DFT results

According to DD-r2SCANH, β-silicon nitride has a calculated energy gap of 6.97 eV. Experimentally, Si3N4 (amorphous) has a band gap of 5.0 eV (approximate value). At the GW (G₀W₀@r2SCAN) level, Al4SiC4 (P63mc) shows a calculated energy gap of 2.21 eV. Experiment gives it a band gap of 2.5 eV (hexagonal wurtzite-type Al4SiC4, phase modulated spectroscopic ellipsometry). According to TASK, potassium pentavanadate (P31m) has a calculated energy gap of 2.73 eV. At the r2SCAN meta-GGA level, gold(III) phosphate (C2/c) shows a calculated energy gap of 2.24 eV. According to r2SCAN meta-GGA, KTi₄O₈ (I4/m) has a calculated energy gap of 0.00 eV. At the r2SCAN meta-GGA level, Na₃GeTaSi₃O₁₂ (Cc) shows a calculated energy gap of 4.50 eV. According to r2SCAN meta-GGA, Fe8Co2Ga (R3m) has a calculated energy gap of 0.00 eV. According to HSE06 hybrid DFT, BiZnVO₅ (P2₁/c) has a calculated energy gap of 4.24 eV.